HSEsol gives orthorhombic BrHfN (Pmmn) a magnetic moment of 0.00 μB/atom. r²SCAN+rVV10 gives Cs2NaTeBr6 (I4/mmm) a magnetic moment of 0.00 μB/atom. HSE06 gives trigonal CsMo₂O₈Y (P-3m1) a calculated least direct gap of 5.70 eV, a density of 3.42 g/cm³ and an energy above competing phases of -48 meV/atom. r2SCAN gives rhombohedral N₆ReTaY₂ (R3) a magnetic moment of 0.00 μB/atom. r²SCANh gives tetragonal Li₅NbO₅ (I-4) a calculated least direct gap of 4.89 eV, a density of 3.54 g/cm³ and an energy above competing phases of 57 meV/atom. r2SCAN predicts that orthorhombic B₂BeFe₂ (Cmmm) has a density of 5.86 g/cm³, an energy above competing phases of 63 meV/atom, a cohesive energy of 5.34 eV/atom and a states at Fermi level of 0.29 per eV per atom. HSE06 predicts that tetragonal BaBe₂N₂ (I4/mcm) has a calculated least direct gap of 2.40 eV. r²SCAN+rVV10 predicts that SnSi3S8 (C2) has a formation energy of -0.67 eV/atom. r2SCAN gives LaPtGe (I41md) a spin polarisation of the current, negative for the minority spin of 0.0 %. PBE gives TiRh3 (Pm-3m) a volume of 14.2 Å³/atom. Experiment gives it a volume of 13.96 Å³/atom (diffraction). r²SCAN+U predicts that monoclinic F₃Mn (P2₁/c) has a calculated band gap of 0.67 eV. r²SCAN+rVV10 predicts that triclinic Ge₂Na₄Te₅ (P-1) has a bulk modulus of 20 GPa. r²SCAN+rVV10 gives monoclinic ClI₂Rh (C2/c) a volume of 29.1 Å³/atom. r²SCAN, for the best-conducting or the mean polarisation gives rhombohedral Pt₄Sb₃Sn₆Te₃ (R3) (wavelength: 633, thickness: 10) an energy of the lowest plasmon for the best-conducting or the mean polarisation of 15.43 eV. LDA predicts that NaFe4S4 (Cmmm) has a calculated band gap of 0.00 eV. HSE06 predicts that monoclinic ordered Hf₀.₅Ti₀.₅Se₃ (Pm) has a calculated least direct gap of 1.02 eV.